SrNi2Ga3 in P6/mmm by PET-OMat-S (machine-learned potential) -> volume 17.2 Å³/atom
niobium arsenide in P4/nmm, no. 129 by DFT-PBEsol -> volume 16.8 Å³/atom [expt.: NbAs (I41md): volume = 17.39 Å³/atom (diffraction)]
cesium potassium sodium antimonide CsKNaSb in P-3m1, no. 164, -3% uniaxial strain parallel to [11-20] by DFT-HSE06 -> volume 41.7 Å³/atom
La-Zn-Sn compound LaZnSn2 in P4/nmm, no. 129 by DFT-HSE06 -> volume 25.8 Å³/atom
titanium iridium platinum germanide Ti2IrPtGe2 in P-4m2, no. 115 by DFT-r2SCAN -> volume 17.5 Å³/atom
LaY3Rh4 in Cm by HSE12+SOC -> volume 21.5 Å³/atom
γ-H4NBr, +0.75% uniaxial strain parallel to [100] by rVV10 -> volume 11.1 Å³/atom [expt.: unstrained H4NBr (P4/nmm): volume = 11.70 Å³/atom (diffraction)]
titanium dichloride in R3m, no. 160 by r²SCAN+D3(BJ) -> volume 19.0 Å³/atom
Nb-Rh-Al compound NbRh4Al5 in P4/mmm, no. 123 by DFT (LDA) -> volume 13.6 Å³/atom
LaYO2Te in I4mm by SCAN+rVV10 -> volume 20.5 Å³/atom
Mg-Pd-Cu-Ga compound MgPdCuGa in F-43m, no. 216 by rVV10+SOC -> volume 15.1 Å³/atom
barium magnesium oxide BaMg2O3 in Immm, no. 71 by DFT (LDA) -> volume 12.9 Å³/atom
NiCuAl in Cmcm by DFT-PBEsol -> volume 11.6 Å³/atom
Ga2Al3As3Sb2 in Imm2 by DFT-PBEsol -> volume 25.2 Å³/atom
Ti4PtZn in P4/mmm by DFT-r2SCAN -> volume 16.0 Å³/atom
Ti-Pd-Cu-In compound TiPdCuIn in F-43m, no. 216 by PET-OMat-S (machine-learned potential) -> volume 16.1 Å³/atom
ordered Cd0.6Zn0.4Se0.4Te0.6 in R3m, no. 160 by DFT-r2SCAN -> volume 30.0 Å³/atom
ZrNb2N3 in P-6m2 by DFT-HSE06 -> volume 10.9 Å³/atom
Ta2NbMoS8 in Pmm2 by HSE06+D3(BJ) -> volume 17.9 Å³/atom
ordered In0.6Al0.4P0.2Sb0.8 in R3m, no. 160, biaxially strained by +2% in the (0001) plane by PET-OMat-S (machine-learned potential) -> volume 32.7 Å³/atom
V-Mo compound V3Mo2 in I4/mmm, no. 139 by vdW-DF3-opt1 -> volume 13.9 Å³/atom
Zr-Pd-Au-Al compound Zr3Pd5AuAl3 in Imm2, no. 44 by PET-OMAD-S (machine-learned potential) -> volume 16.5 Å³/atom
ordered Si0.5Ge0.5 in P-6m2, no. 187, under 6 GPa by PET-OMat-S (machine-learned potential) -> volume 20.5 Å³/atom
CaAlSnH in P3m1 by PET-OMat-S+D3(BJ) (machine-learned potential) -> volume 19.8 Å³/atom